{"compound": "Ni5Cd", "space_group": "P4/mmm", "method": "PET-OMat-S (machine-learned potential)", "elastic stiffness c44 [GPa]": 96.01, "isotropic Poisson ratio (VRH)": 0.393, "longitudinal wave velocity of the polycrystalline aggregate [km s⁻¹]": 4.773, "aggregate shear-wave velocity V_S [km s⁻¹]": 2.005, "Debye temperature from elastic wave velocities [K]": 292.9}
{"compound": "orthorhombic Ca2F6Hg", "space_group": "Immm", "system": "(001) biaxial strain, ε = -1.2%", "method": "r2SCAN", "average volume per atom [Å3/atom]": 13.6}
{"compound": "zinc-blende cadmium selenide", "system": "-3% uniaxial strain parallel to [110]", "method": "optB86b-vdW", "elastic strain energy [meV/atom]": 3.317, "applied uniaxial stress (σ > 0 for tension) [GPa]": -1.220}
{"compound": "vacancy-ordered double perovskite cesium tin(IV) bromide", "method": "N12", "remark": "without LO-TO splitting", "maximum zone-center phonon frequency (no LO-TO splitting) [cm^-1]": 201, "measured": "highest zone-centre phonon 222 cm⁻¹ (298 K, nu3 (t1u) mode)"}
{"compound": "orthorhombic ordered Mg0.2Zn0.8S0.6Te0.4", "space_group": "Imm2", "system": "-2% uniaxial strain parallel to [100]", "method": "PBEsol", "elastic strain energy [meV/atom]": 2.263, "applied uniaxial stress (σ > 0 for tension) [GPa]": -1.575}
{"compound": "orthorhombic ordered Mg0.25Cd0.25Zn0.5O", "space_group": "Cmmm", "system": "[010], [001] shear strain component = +2.25%", "method": "PBEsol", "mean nearest-neighbour distance [Å]": 2.125, "shortest Mg–neighbor distance in the first coordination shell [Å]": 2.092, "maximum first-shell bond length around magnesium [Å]": 2.093}
{"compound": "orthorhombic strontium scandate (SrSc2O4)", "space_group": "Ama2", "system": "(010)-plane biaxial strain: +1%, cell clamped out of plane", "method": "MACE-MPA-0 (machine-learned potential)", "elastic strain energy [meV/atom]": 1.266, "half-trace of the in-plane stress tensor (compression negative) [GPa]": 1.125}
{"compound": "orthorhombic CTi6", "space_group": "Cmmm", "system": "cell parameters taken from Ti6O", "method": "r2SCAN", "calculated electronic band gap [eV]": 0.00}
{"compound": "α-germanium monoselenide", "space_group": "Pnma", "system": "(001) biaxial strain, ε = -1%", "method": "r²SCAN+rVV10", "average volume per atom [Å3/atom]": 23.5, "measured": "unstrained GeSe (Pnma): volume 22.57 Å³/atom (diffraction)"}
{"compound": "trigonal Cl6GeRbSc", "space_group": "P312", "method": "PBEsol", "mean high-frequency relative permittivity": 3.263, "orientationally averaged refractive index in the long-wavelength limit": 1.806, "double refraction (n_e − n_o)": -0.262}
{"compound": "hexagonal Cu6Ge2S", "space_group": "P-62m", "method": "r2SCAN", "mean density of states in a window of roughly ±0.2 eV centred on E_F [states/eV per atom]": 0.285}
{"compound": "cubic ordered Sc3Ta0.5Nb0.5O", "space_group": "Fm-3m", "method": "SevenNet-0 (machine-learned potential)", "bulk modulus K [GPa]": 221}
{"compound": "tetragonal Al4GaPdSc", "space_group": "P4/mmm", "method": "revTPSS", "mean density of states in a window of roughly ±0.2 eV centred on E_F [states/eV per atom]": 0.304}
{"compound": "ZnAl2O4 spinel", "space_group": "Fd-3m", "system": "-1.5% uniaxial strain along [111]", "method": "r2SCAN", "lowest optical phonon frequency at Γ (imaginary shown as negative) [cm^-1]": 194.1, "mean high-frequency relative permittivity": 3.217, "orientationally averaged refractive index in the long-wavelength limit": 1.794, "double refraction (n_e − n_o)": -0.010, "measured": "unstrained ZnAl2O4 (Fd-3m): refractive index 1.805 (at 589 nm)"}
{"compound": "hexagonal AgInNa2Se2", "space_group": "P-6m2", "method": "PBEsol", "average volume per atom [Å3/atom]": 22.7}
{"compound": "rhombohedral ordered Sn0.5Ge0.5S0.5Se0.5", "space_group": "R3m", "system": "at a pressure of 0.5 GPa", "method": "r2SCAN", "volume change [%]": -1.873}
{"compound": "Cs3La3S3Te2Se", "space_group": "Cm", "method": "HSE06", "average volume per atom [Å3/atom]": 36.7}
{"compound": "cubic AuLa2", "space_group": "Fm-3m", "method": "HSE06", "average volume per atom [Å3/atom]": 33.8}
{"compound": "monoclinic Ag2Br5ClHf", "space_group": "Cm", "method": "PET-OMAD-S+D3(BJ) (machine-learned potential)", "bulk modulus K [GPa]": 24}
{"compound": "orthorhombic AgNa2RbS2", "space_group": "Pnnm", "method": "r²SCAN+D3(BJ)", "mean high-frequency relative permittivity": 3.513, "orientationally averaged refractive index in the long-wavelength limit": 1.874}
{"compound": "monoclinic gadolinium tantalate (GdTaO4)", "space_group": "P2/c", "system": "(001) biaxial strain, ε = -1%", "method": "r2SCAN", "magnetization M [Bohr magnetons per atom]": 1.17, "measured": "unstrained GdTaO4 (C2/c): saturation moment per atom 1.147 μB (powder, saturating magnetisation at 2 K and 9 T)"}
{"compound": "hexagonal C6N6O3", "space_group": "P63/m", "method": "MACE-MPA-0+D3(BJ) (machine-learned potential)", "elastic stiffness c44 [GPa]": 3.06, "isotropic Poisson ratio (VRH)": 0.337}
{"compound": "orthorhombic manganese(II) selenide (MnSe)", "space_group": "Cmc21", "method": "HSE06", "largest local spin magnetic moment μ_spin [μB]": 4.529}
{"compound": "rhombohedral ordered Mg0.4Cd0.6Se0.2Te0.8", "space_group": "R3m", "method": "HSE06", "calculated smallest direct gap [eV]": 1.486}